KLaTi2O6 (space group Pmm2) / HSE06 / theoretical band-gap energy 3.34 eV
Co (space group Fm3̄m, no. 225) / PBEsol / theoretical band-gap energy 0.00 eV [lab value: band gap 0 eV (A1, metallic, no gap)]
ZrSnS2TeSe (space group P3m1), 1 + 1 superlattice / PBE+D3(BJ) / theoretical band-gap energy 0.00 eV
InGaS₂, free-standing 2D crystal, parallel-stacked bilayer, S on top of S / HSE06@PBE / theoretical band-gap energy 2.42 eV
GaTe, free-standing 2D crystal, two monolayers stacked with a 180° twist, tellurium over hollow sites / LDA / theoretical band-gap energy 0.77 eV
In3AlAs2P2 (space group Cm), 2 + 2 superlattice / GW (G0W0@PBE) / theoretical band-gap energy 1.20 eV
In₂GaAsPSb (space group Pm, no. 6), 1/1 superlattice / PBE / theoretical band-gap energy 0.00 eV
RbAgY2F8 (space group P2/m), 1 + 1 superlattice / PW91 / theoretical band-gap energy 3.08 eV
Bi2S3, sheet, two layers, parallel, S over Bi / LDA / theoretical band-gap energy 0.78 eV
InGaAl₂N₄ (space group P3m1, no. 156), 2/2 superlattice / HSE06@PBE / theoretical band-gap energy 2.03 eV
BiSbSe₃, free-standing 2D crystal, two monolayers stacked with a 180° twist, selenium above antimony / HSE06+D3(BJ) / theoretical band-gap energy 0.73 eV
PdPtGe₂ (space group P2₁/c, no. 14), 2/2 superlattice / MS2 / theoretical band-gap energy 0.00 eV
Co₂Cu₂AlGaAs₂ (space group Pm, no. 6), 1/1 superlattice / r2SCAN / theoretical band-gap energy 0.00 eV
Al₂AsP (space group R3m, no. 160), 2/2 superlattice / GW (G0W0@PBEsol) / theoretical band-gap energy 1.97 eV
NbSSe, free-standing 2D crystal, 2L, parallel, top-layer Se over bottom-layer S / PBE+D3(BJ) / theoretical band-gap energy 0.00 eV
CdHgZnS₃ (space group P3m1, no. 156) / PBE+D3(BJ) / theoretical band-gap energy 0.63 eV
InTe, free-standing 2D crystal, parallel-stacked bilayer, Te on top of Te / r2SCAN / theoretical band-gap energy 1.60 eV
CdZnSe₂ (space group P4̄m2, no. 115) / revPBE / theoretical band-gap energy 0.76 eV [lab value: CdZnSe2 (alloy, F-43m): band gap 2.1 eV (experimental value quoted from Adachi's 2009 compilation)]
AgAuYTlO₄ (space group P3m1, no. 156), 1/1 superlattice / r2SCAN / theoretical band-gap energy 0.00 eV
InGaSbBi (space group R3m, no. 160), 1/1 superlattice / PBEsol / theoretical band-gap energy 0.00 eV
MoSTe, sheet, two layers, parallel, Te over Mo / r2SCAN+D3(BJ) / theoretical band-gap energy 0.00 eV
Al₂VSbO₈ (space group P3m1, no. 156), 2/2 superlattice / AM05 / theoretical band-gap energy 2.70 eV
WS₂, free-standing 2D crystal, two monolayers stacked with a 180° twist, sulfur above sulfur / PBEsol / theoretical band-gap energy 1.65 eV
B₄N₂AsP (space group R3m, no. 160), 1/1 superlattice / PBE / theoretical band-gap energy 0.00 eV